Simulation summary

compound, symmetry, case, theory, remark, calculated smallest valence-to-conduction band gap at the same k-point [eV], experiment
LiBiCl4, -, "sheet, -0.75% biaxial strain in its plane", HSE06@PBE, -, 4.125, -
In2Al8P5Sb5, Cm, -, mBJ, -, 1.037, -
portlandite (CaH2O2), -, "+4.5% equibiaxial strain in (0001), other strain components zero", HSE06 hybrid DFT, -, 5.504, -
MgSnSi2O7, C2, -, PBE0, -, 5.883, -
GaAl2As3, No. 44, 4.5 GPa, HSE06@PBE, -, 2.376, -
4H-carborundum, -, +1.2% (0001) biaxial strain, LDA (VWN), -, 3.301, "unstrained SiC (cubic, F-43m): smallest direct gap 6.0 eV (300 K)"
γ-gallium(II) selenide, -, -2% (0001) biaxial strain, HSE06@PBE, -, 2.251, unstrained GaSe (R3m): band gap 2.0 eV
Sr3O2Te, No. 164, -, PBEsol+D3(BJ), -, 0.184, -
cubic argentous oxide, No. 224, -, PBEsol0, -, 1.929, band gap 1.2 eV (300 K)
TaNO, No. 12, uniaxial [010] strain of -1.5%, HSE06@PBE, -, 3.738, "unstrained TaNO (C2/m): smallest direct gap 2.59 eV (powder, optical)"
La2Zr2O7 (lanthanum zirconium oxide), No. 227, uniaxial [111] strain of +1%, DFT (PBEsol), -, 3.855, -
MgZn5S6, No. 8, -, B3LYP+D3(BJ), -, 3.686, -
HfPtS2Se2, No. 6, uniaxial [010] strain of -3%, GW (G0W0@PBE), -, 1.096, -
Sr4RhSbO8, No. 12, "uniaxial strain ∥ [010]: +2.25%, transverse dimensions constant", r2SCAN+D3(BJ), -, 1.007, -
GeSb2S4, -, "2D form, +0.5% in-plane biaxial strain", RPBE, doubtful: the gap is so narrow that the bands may be crossed or inverted, 0.394, -
Li2TaVO6, No. 148, -, r2SCAN+rVV10, -, 1.774, -
SnSiO4, No. 14, -, mBJ, -, 3.781, -
Ge4SSe3, No. 6, -, rev-vdW-DF2, -, 0.987, -
CaZn2P2, No. 164, -, PBE+D3, -, 1.100, -
Zn2InAlO5, No. 194, -1% (0001) biaxial strain, WC, -, 1.692, -
WMoS2Te2, No. 156, -, HSE06 hybrid DFT, -, 1.574, -
Sn3PtSe8, No. 12, -0.5% (001) biaxial strain, HSE06@PBE, -, 1.367, -
LuGaO3, P3m1, -2.4% biaxial strain in the (0001) plane, GW (G0W0@PBE), doubtful, 0.297, -
HfSn3S8, No. 12, +1.5% (100) biaxial strain, PBE+D3(BJ), -, 0.701, -
AsB3O6, No. 5, uniaxial [001] strain of +2%, r2SCAN meta-GGA, -, 5.294, -
Mg4ZnO5, I4/m, +2% biaxial strain in the (001) plane, optB88-vdW, -, 3.776, -
monoclinic hafnium dioxide, No. 14, -, PW91, -, 4.018, "smallest direct gap 5.61 eV (monoclinic, powder, 300 K, diffuse reflectance)"
MgHgCl4, P-4m2, at 1 GPa, GW (G0W0@PBE), -, 3.981, -
Rb2SeCl3I3, No. 160, 2 GPa, HSE06 hybrid DFT, -, 1.995, -
beta-quartz silicon dioxide, -, +1.5% (10-10) biaxial strain, GW (G0W0@PBE), -, 8.739, "unstrained SiO2 (P42/mnm): optical gap 8.75 eV (single crystal, 290 K, optical absorption threshold)"
YAlN2, P4/mmm, at 3 GPa, DFT (PBE), -, 0.416, -
α-caesium lead iodide, No. 221, 2 GPa, r2SCAN+SOC, doubtful: the gap is so narrow that the bands may be crossed or inverted, 0.085, -